DFT results

SrAl2TiO6 in I-42m / GW (G₀W₀@PBE) / computed electronic band gap 2.90 eV
ordered PbHf0.5Zr0.5O3 in P4mm, under biaxial strain of +0.8% in the (110) plane / DFT-PBE / computed electronic band gap 2.16 eV
HfZr2N3 in I4/mmm, under biaxial strain of +2% in the (100) plane / rSCAN / computed electronic band gap 0.00 eV
ordered Sc0.25Al0.75N in P-43m, fixed GaAl3N4 cell / DFT-r2SCAN / computed electronic band gap 3.81 eV
CdSeMoO6, 2D sheet, under an in-plane biaxial strain of +3% / WC / computed electronic band gap 2.67 eV
cubic lanthanum aluminate / DFT-PBEsol / computed electronic band gap 3.46 eV; vs experiment: LaAlO3 (perovskite, R-3c): band gap 5.6 eV
vanadium monoxide in I4/mmm / DFT (LDA) / computed electronic band gap 0.00 eV
ordered MoS1.5Se0.5 in P3m1, under biaxial strain of +3% in the (0001) plane / DFT-PBEsol / computed electronic band gap 0.23 eV; vs experiment: MoS1.5Se0.5 (alloy, P63/mmc): optical gap 1.79 eV (1 layer, photoluminescence)